Within r2SCAN, SnSiN2 [Cmce] is found to have a cell volume per atom of 15.4 Å³ per atom.
ZrNiLiN2 [P3m1] was studied in r2SCAN, where its cell volume per atom equals 10.2 Å³ per atom.
Within r²SCAN+rVV10, IrCa4N3 [Amm2] is found to have a cell volume per atom of 19.6 Å³ per atom.
Within r2SCAN, DyBO3 [P212121] is found to have a cell volume per atom of 11.7 Å³ per atom.
Nb2Te [P4/nmm] was studied in r2SCAN, where its cell volume per atom equals 22.2 Å³ per atom.
Re3B2 [P-3m1] was studied in r²SCAN+rVV10, where its cell volume per atom equals 11.3 Å³ per atom.
Bi2Rh [I4/mcm] was studied in PBE, where its cell volume per atom equals 23.8 Å³ per atom. When Bi2Rh (P21/c) is measured, the volume is 24.14 Å³/atom (diffraction).
Within HSE06, AgAlO2 [I-42d] is found to have a cell volume per atom of 12.7 Å³ per atom. In experiments on AgAlO2 (P63/mmc), the volume is 11.09 Å³/atom (diffraction).
Within r2SCAN, half-Heusler MgLiSb is found to have a cell volume per atom of 24.1 Å³ per atom.
Within PBEsol, BaMg2Cd2 [I4/mmm] is found to have a cell volume per atom of 28.4 Å³ per atom.
BiCl [C2/m] was studied in r²SCAN+rVV10, where its cell volume per atom equals 31.0 Å³ per atom.
Sc3BSb [Pm-3m] was studied in r2SCAN, where its cell volume per atom equals 19.8 Å³ per atom.
BiRbCs2F6 [Fm-3m] was studied in r2SCAN, where its cell volume per atom equals 23.6 Å³ per atom. Experiment gives BiRbCs2F6 (Fm-3m) a volume of 22.96 Å³/atom (diffraction).
Within r2SCAN, Cu2Sr2Br [P-6m2] is found to have a cell volume per atom of 27.2 Å³ per atom.
Within PBEsol, Cd8Si25C25 [P3m1] is found to have a cell volume per atom of 11.8 Å³ per atom.
ScIr2Si2 [I4/mmm] was studied in r2SCAN, where its cell volume per atom equals 15.6 Å³ per atom.
HgAg3AsO4 [P1] was studied in r2SCAN, where its cell volume per atom equals 15.4 Å³ per atom.
Within r2SCAN, Pt3Pd3Ti2 [P6_3/mmc] is found to have a cell volume per atom of 14.9 Å³ per atom.
TaTiInO6 [P4_2nm] was studied in HSE06, where its cell volume per atom equals 11.6 Å³ per atom.
Within r2SCAN, Bi2NaH2I [P-3m1] is found to have a cell volume per atom of 28.5 Å³ per atom.
Within r2SCAN, ScSr2HO3 [I4mm] is found to have a cell volume per atom of 15.0 Å³ per atom.
Within r2SCAN, Cd4CaAs3 [R-3m] is found to have a cell volume per atom of 24.4 Å³ per atom.
Within r²SCAN+D4, NbZrS6 [Pm] is found to have a cell volume per atom of 20.2 Å³ per atom.
Within PBE, BeCa2Si3N6 [P1] is found to have a cell volume per atom of 11.0 Å³ per atom.
Within r²SCAN+rVV10, GeSbAsSe4 [R3m] is found to have a cell volume per atom of 24.1 Å³ per atom.
Within r2SCAN, Sn2Hg2BaK [P-6m2] is found to have a cell volume per atom of 30.6 Å³ per atom.
Within r²SCAN+rVV10, W3LiSe9 [P1] is found to have a cell volume per atom of 23.5 Å³ per atom.
Within optB86b-vdW, HgF [I4/mmm] is found to have a cell volume per atom of 18.8 Å³ per atom. When it is measured, the volume is 18.25 Å³/atom (diffraction).
CrPS [Pmn2_1] was studied in r²SCAN+rVV10, where its cell volume per atom equals 16.5 Å³ per atom.
Within r2SCAN, MoTi3 [Cmcm] is found to have a cell volume per atom of 16.6 Å³ per atom.
InGa3SeS3 [P3m1] was studied in vdW-DF-cx, where its cell volume per atom equals 23.4 Å³ per atom.
Pt2PdH2 [P-3m1] was studied in r2SCAN, where its cell volume per atom equals 10.7 Å³ per atom.